Simulation summary

barium hexafluorotitanate in R-3m, No. 166 by B3LYP -> calculated band gap 6.73 eV
frankdicksonite (barium fluoride) by HSE06@PBE -> calculated band gap 8.95 eV; vs lab value: band gap = 11.0 eV (cubic fluorite)
Ca3PCl3 in Pm-3m by r2SCAN+rVV10 -> calculated band gap 2.08 eV
InGaN2 in P-4m2 by hybrid DFT (HSE06) -> calculated band gap 1.41 eV; vs lab value: In0.5Ga0.5N (alloy, wurtzite, P63mc): band gap = 1.75 eV (film, 295 K, optical absorption)
antifluorite sodium selenide, under biaxial strain of +2% in the (110) plane, other dimensions fixed by GW (G0W0@PBE) -> calculated band gap 3.45 eV
MoZrTiN3 in I4mm, No. 107 by DFT-PBE -> calculated band gap 0.00 eV
YNiSb in F-43m, No. 216, under biaxial strain of +1.2% in the (001) plane by HSEsol -> calculated band gap 0.39 eV
L12 ScPt3 in Pm-3m, No. 221 by DFT (r2SCAN) -> calculated band gap 0.00 eV
zinc-blende boron arsenide, under biaxial strain of -1.5% in the (001) plane by DFT-PBE -> calculated band gap 1.01 eV; vs lab value: unstrained BAs (zincblende, F-43m): band gap = 1.82 eV
wurtzite boron phosphide in P63mc, No. 186 by DFT (LDA) -> calculated band gap 0.96 eV; vs lab value: BP (adamantine, F-43m): band gap = 2.0 eV (300 K)
HfNbC2 in P-3m1, No. 164, in the TaNbC2 lattice by DFT (r2SCAN) -> calculated band gap 0.00 eV
cadmium diarsenide in I4122, No. 98, under biaxial strain of -1.6% in the (001) plane by B3LYP -> calculated band gap 1.19 eV; vs lab value: unstrained CdAs2 (I4122): band gap = 1.0 eV (approximate value, crystalline)
rock-salt barium sulfide by HSE06@PBE -> calculated band gap 3.03 eV; vs lab value: band gap = 3.8 eV (rock salt, indirect)
GaAlN2 in P3m1, No. 156 by DFT-PBEsol -> calculated band gap 2.73 eV
MgZn2O3 in I4/mmm, No. 139, -2.25% [001] uniaxial strain, lateral dimensions fixed by hybrid DFT (HSE06) -> calculated band gap 3.55 eV; vs lab value: MgZn2O3 (alloy, P63mc): band gap = 3.99 eV (film, optical transmission)
BaMg2P2 in P-3m1, No. 164 by HSE06@PBE -> calculated band gap 1.82 eV
Ge2SiC in P-4m2, No. 115, under biaxial strain of -1.5% in the (001) plane by GFN1-xTB (tight binding) -> calculated band gap 0.00 eV
rock-salt magnesium oxide by HSE06@PBE -> calculated band gap 6.47 eV; vs lab value: band gap = 7.83 eV (rock salt)
MgPb2S2Se in I4/mmm, No. 139 by r2SCAN+rVV10 -> calculated band gap 1.34 eV
cassiterite (tin dioxide), under biaxial strain of -1.5% in the (001) plane by PBEsol+SOC -> calculated band gap 1.04 eV; vs lab value: unstrained SnO2 (rutile, P42/mnm): band gap = 3.8 eV (powder, UV-vis-NIR diffuse reflectance)
GaBPSb in P3m1, No. 156 by HSEsol -> calculated band gap 1.26 eV
layered alpha-lithium aluminate, under 1.5 GPa pressure by rSCAN -> calculated band gap 7.70 eV
fergusonite lanthanum niobate by DFT (LDA) -> calculated band gap 3.53 eV; vs lab value: band gap = 4.35 eV (monoclinic fergusonite, powder, UV-vis diffuse reflectance)
rubidium antimonide in Fm-3m, No. 225, in the K3Sb lattice by HSE06@PBE -> calculated band gap 1.65 eV; vs lab value: Rb3Sb (cubic, Li3Bi type, Fm-3m): band gap = 1.0 eV (p-type)
antifluorite lithium telluride by PBEsol+D3(BJ) -> calculated band gap 2.24 eV
SrZn2As2 in P-3m1, No. 164, in the SrZn2P2 lattice by TASK -> calculated band gap 1.45 eV
BaPbSe2 in P4/mmm, No. 123 by DFT-PBEsol -> calculated band gap 0.98 eV
CdPbO3 in R-3c by hybrid DFT (HSE06) -> calculated band gap 0.45 eV
Na4Cl3F in Pm-3m, No. 221 by DFT (r2SCAN) -> calculated band gap 5.98 eV
CsCl-type ruthenium aluminide, under uniaxial strain of +1.6% in the [110] direction by DFT (r2SCAN) -> calculated band gap 0.00 eV; vs lab value: unstrained RuAl (Pm-3m): band gap = 0 eV (metallic, no gap)
Nowotny–Juza lithium zinc arsenide, under 4 GPa pressure by HSE06@PBE -> calculated band gap 1.59 eV; vs lab value: LiZnAs (F-43m) at ambient pressure: band gap = 1.5 eV (direct)
diamond cubic Si in Fd-3m, at 1.5 GPa by hybrid DFT (HSE06) -> calculated band gap 1.15 eV; vs lab value: Si (diamond cubic, Fd-3m) at ambient pressure: band gap = 1.1 eV